Simulation summary

## fcc In
PBE+D3(BJ) results
Drude plasma energy ħω_p averaged over directions: 10.54 eV
orientationally averaged ρλ figure of merit: 6.985 10⁻¹⁶ Ω m²
expt.: In (I4/mmm): plasma energy 10.9 eV (unrestricted Drude plus two-Lorentz fit)

## Pd (space group Fm-3m)
DFT (PBE) results
Drude plasma energy ħω_p averaged over directions: 7.037 eV
orientationally averaged ρλ figure of merit: 4.333 10⁻¹⁶ Ω m²
expt.: plasma energy 5.46 eV (Drude fit by eye to infrared optical constants)

## PtAg (space group P4/mmm, no. 123)
DFT-LDA results
Drude plasma energy ħω_p averaged over directions: 6.905 eV
intraband plasma frequency ωp (E ∥ ab): 7.612 eV
Drude plasma energy ħω_p along the c axis: 5.210 eV
orientationally averaged ρλ figure of merit: 8.210 10⁻¹⁶ Ω m²
ρλ perpendicular to the c-axis: 6.714 10⁻¹⁶ Ω m²
ρλ figure of merit for c-axis transport: 14.82 10⁻¹⁶ Ω m²

## bcc Na
optB88-vdW results
Drude plasma energy ħω_p averaged over directions: 6.270 eV
orientationally averaged ρλ figure of merit: 13.75 10⁻¹⁶ Ω m²
expt.: plasma energy 5.7 eV (Drude fit to optical data)

## Al
DFT (PBEsol) results
Drude plasma energy ħω_p averaged over directions: 12.41 eV
orientationally averaged ρλ figure of merit: 5.056 10⁻¹⁶ Ω m²
expt.: plasma energy 14.8 eV, product of resistivity and mean free path 7.6 10⁻¹⁶ Ω m² (single crystal, by Fuchs' model, residual resistivity against thickness)